Calculated properties

| formula | symmetry | system | experiment | theory | remark | result |
|---|---|---|---|---|---|---|
| Ni4Ag | R-3m | - | - | DFT-HSE06 | - | calculated band gap 0.00 eV |
| Cu₃Sc₂Ti | Cmmm, no. 65 | - | - | PBEsol+DMFT | - | largest lasting moment of a d shell in the paramagnet 0.620 μB; largest instantaneous moment of a d shell 1.752 μB; mass enhancement of the quasiparticles 1.294 |
| Cd₂HgPbSTe₃ | Pm, no. 6 | - | - | rSCAN | doubtful: the cell and its end members may not have kept one structure | energy of mixing from Cd3HgSTe3 and Pb3HgSTe3 in the Pm structure 17.72 meV/atom |
| AgCu2AuSn2 | I4mm | - | - | DFT-HSE06 | - | calculated band gap 0.00 eV |
| Cl₄Cs₂F₂Mn | I4/mmm, no. 139 | - | - | rMS-RPBEl | - | net magnetic moment 0.33 μB/atom |
| Na2SnSTe2 | P3m1 | - | - | DFT-HSE06 | - | lowest optical phonon at the zone centre (negative if imaginary) 37.49 cm⁻¹ |
| Rh₂TaZn | I4/mmm, no. 139 | - | - | DFT-r2SCAN | - | density of states within about 0.2 eV of the Fermi level 0.294 states/eV per atom; mean Fermi velocity 6.685 10⁵ m/s; Drude plasma energy (mean over directions) 4.970 eV; Drude plasma energy (in the basal plane) 2.492 eV; Drude plasma energy (along c) 7.853 eV; resistivity times mean free path, ρλ (mean over directions) 14.07 10⁻¹⁶ Ω m² |
| Zn7S3Te4 | Imm2 | - | - | DFT-PBEsol | - | formation energy -0.53 eV/atom |
| Ta₅V | Cmmm, no. 65 | - | - | PBEsol+DMFT | - | largest lasting moment of a d shell in the paramagnet 0.544 μB; largest instantaneous moment of a d shell 1.933 μB; mass enhancement of the quasiparticles 1.135 |
| Al₆FeGa₂ | P6̄2m, no. 189 | - | - | DFT-r2SCAN | - | lattice constant a 7.023 Å; lattice constant c 3.237 Å; density 4.289 g/cm³; mean distance to the nearest neighbour 2.515 Å |
| Ga₃SSe | P2/m, no. 10 | - | - | SevenNet-0 (machine-learned potential) | doubtful: it relaxed to a cell whose proportions differ from the given one's by over 8% | lowest optical phonon at the zone centre (negative if imaginary) -27.31 cm⁻¹ |
| B₂Ni₂Ta | I4/mmm, no. 139 | - | - | DFT-r2SCAN | - | resistivity times mean free path, ρλ (along c) 5.837 10⁻¹⁶ Ω m² |
| BaGe₆Ir₂La | Amm2, no. 38 | constrained to the BaSrIr₂Ge₆ lattice | - | DFT-HSE06 | - | density of states within about 0.2 eV of the Fermi level 0.253 states/eV per atom |
| Pb₂S₃Tl₂ | C2/m, no. 12 | - | - | PET-MAD-S 1.6 (machine-learned potential) | - | formation energy -0.60 eV/atom |
| Cu₆GeLi | P6̄m2, no. 187 | - | - | DFT-r2SCAN | - | volume 11.9 Å³/atom |
| O₄Pb₃ | Pbam, no. 55 | uniaxially strained by +4.5% along [010], zero transverse strain | - | DFT-PBEsol | - | calculated smallest direct gap 1.440 eV |
| BaMg2S3 | Immm | - | - | vdW-DF-cx | - | calculated band gap 1.96 eV |
| zinc-blende InP | F-43m | - | volume 25.41 Å³/atom (diffraction) | DFT-PBEsol | - | volume 25.4 Å³/atom |
| F₆HgSn | R3̄, no. 148 | - | - | DFT-r2SCAN | - | lowest optical phonon at the zone centre (negative if imaginary) 87.77 cm⁻¹; mean electronic relative permittivity 2.452; long-wavelength refractive index (mean over directions) 1.566 |
| Br₂HK | R3̄m, no. 166 | -3.6% [11̄00] uniaxial strain | - | DFT-r2SCAN | - | energy relative to the unstrained cell 0.103 meV/atom; uniaxial stress, positive in tension -0.010 GPa |
| S₅SeY₄ | Cm, no. 8 | - | - | DFT-r2SCAN | - | density 3.740 g/cm³; mean distance to the nearest neighbour 2.730 Å; lattice constant a 6.932 Å; lattice constant b 11.90 Å; lattice constant c 6.842 Å; β of the conventional cell 110.6 ° |
| PtRhSi | F4̄3m, no. 216 | - | - | MACE-MPA-0 (machine-learned potential) | - | volume 15.1 Å³/atom |
| GeClF | Pnma | - | - | r2SCAN+rVV10 | without LO-TO splitting | highest zone-center phonon frequency 355 cm-1 |
| BeMg₃Te₄ | P4̄3m, no. 215 | - | - | DFT-PBEsol | - | lowest optical phonon at the zone centre (negative if imaginary) 52.12 cm⁻¹ |
| MgZn2SbS4 | I-42m | - | - | DFT-r2SCAN | - | density of states within about 0.2 eV of the Fermi level 0.744 states/eV per atom |
| B₄CO₄ | I4̄, no. 82 | under 10 GPa | - | DFT-PBEsol | - | volume 6.4 Å³/atom |
| Ga₂InLaPd | I4̄m2, no. 119 | constrained to the LaPdHgGa₂ lattice | - | DFT-HSE06 | - | calculated band gap 0.00 eV |
| AsBrCl₂ | P1, no. 1 | - | - | rVV10 | - | lattice constant a 4.103 Å; lattice constant b 5.519 Å; lattice constant c 6.269 Å; density 3.106 g/cm³; mean distance to the nearest neighbour 2.308 Å |
| Pt₃Re | I4/mmm, no. 139 | - | - | HISS | - | volume 14.6 Å³/atom |
| VSn2S6 | R-3 | - | - | HSE06+D3(BJ) | - | lowest optical phonon at the zone centre (negative if imaginary) -150.6 cm⁻¹ |
| C₄HfTaV₂ | Pmm2, no. 25 | - | - | DFT-PBEsol | - | lowest optical phonon at the zone centre (negative if imaginary) 122.2 cm⁻¹ |
| CoI3 | R-3 | at 1.5 GPa | - | GLLB-SC | - | calculated band gap 0.96 eV |